{"compound": "beryllium mercury zinc selenide (Be2HgZnSe4)", "space_group": "Cm, no. 8", "method": "HSE06", "volume [Å³/atom]": 21.4}
{"compound": "CaGa2S2Se2", "space_group": "Cccm", "method": "r2SCAN", "volume [Å³/atom]": 23.8}
{"compound": "Sc-Hf-Ti compound ScHf4Ti", "space_group": "Amm2, no. 38", "method": "r2SCAN", "volume [Å³/atom]": 21.7}
{"compound": "Ni-Ag-Bi compound NiAgBi4", "space_group": "P4/mmm, no. 123", "method": "PBEsol", "volume [Å³/atom]": 25.9}
{"compound": "NbSnS2Se2", "space_group": "P-3m1, no. 164", "system": "-1.2% biaxial strain parallel to (0001)", "method": "HSE06+D3(BJ)", "volume [Å³/atom]": 20.5}
{"compound": "zinc molybdenum nitride (ZnMoN2)", "space_group": "P63mc, no. 186", "system": "+3% biaxial strain parallel to (10-10)", "method": "HSE06", "volume [Å³/atom]": 10.8}
{"compound": "barium strontium zirconium sulfide (BaSrZrS4)", "space_group": "P21/m, no. 11", "method": "PBEsol", "volume [Å³/atom]": 28.0}
{"compound": "strontium telluride (SrTe)", "space_group": "P63/mmc, no. 194", "system": "under an applied pressure of 4.5 GPa", "method": "r²SCAN+D3(BJ)", "volume [Å³/atom]": 33.8}
{"compound": "SiF4", "space_group": "I-43m", "method": "CHGNet 0.3.0+D3(BJ) (machine-learned potential)", "volume [Å³/atom]": 15.0, "experimental value": "volume = 15.83 Å³/atom (diffraction)"}
{"compound": "Cd3ZnSeTe3", "space_group": "R3m, no. 160", "system": "-0.75% biaxial strain parallel to (10-10)", "method": "Stillinger-Weber (force field)", "volume [Å³/atom]": 30.6}
{"compound": "silver copper thallium sulfide (AgCuTl2S4)", "space_group": "I-4, no. 82", "method": "PBEsol", "volume [Å³/atom]": 23.3}
{"compound": "TeO2", "space_group": "Fdd2, no. 43", "method": "r2SCAN", "volume [Å³/atom]": 16.0, "experimental value": "TeO2 (P41212): volume = 14.66 Å³/atom (diffraction)"}